First-principles data

Compound  Space group  Case  Functional  Remark  Result  observed
Mg2Pb2SnS5  R3m  at 4 GPa  r2SCANh  -  calculated lowest direct bandgap 1.350 eV  -
Sr3GeO  Imma  -  MACE-MPA-0+D3(BJ) (machine-learned potential)  -  V/N 24.9 Å³/atom  Sr3GeO (Pnma): volume = 25.73 Å³/atom (diffraction)
GaAgSiSe4  I-4, No. 82  -  r2SCAN  without LO-TO splitting  top zone-centre optical mode 408 1/cm  -
BiSbSe2Te  P2_1/m, No. 11  -  rVV10  -  lowest zone-center optical phonon frequency (negative if imaginary) 36.96 1/cm  -